Computed values

PdMg₃ in Pm3̄m, #221 by LAK -> computed VBM–CBM gap 0.00 eV
PbSnHf₂O₆ in P4/mmm, #123 by DFT-PBEsol -> lowest ω_opt(Γ) (< 0 if imaginary) -157.3 1/cm
Hf₂ZrTiS₈, two-dimensional (2D) nanosheet by rVV10 -> ionization potential (IP) 6.40 eV
Co₃NiSi₈ in Cmmm, #65, under 16 GPa pressure by WC -> electronic DOS in a window of about ±0.4 eV centered on the Fermi energy 0.253 states/eV per atom
niobium by MACE-MPA-0 (machine-learned potential) -> V/N 18.2 Å³/atom; vs lab value: volume 18.56 Å³/atom (diffraction)
AuSbSSe in Amm2, #38, under 2 GPa pressure by DFT-PBEsol -> lattice parameter a 3.790 Å, unit-cell parameter b 3.769 Å, c-axis length 11.57 Å, mass per unit volume 8.633 g/cm3, mean nearest-neighbour (NN) spacing 2.620 Å, shortest center-to-vertex distance in the Au coordination polyhedron 2.488 Å
Cu₇Ga in P2/m, #10 by PET-OMAD-S (machine-learned potential) -> shear modulus (VRH average) 43.85 GPa, Hill-averaged Young's modulus 119.1 GPa
BST50 in Fm3̄m, #225 by DFT-PBE -> formation energy per atom -3.12 eV atom⁻¹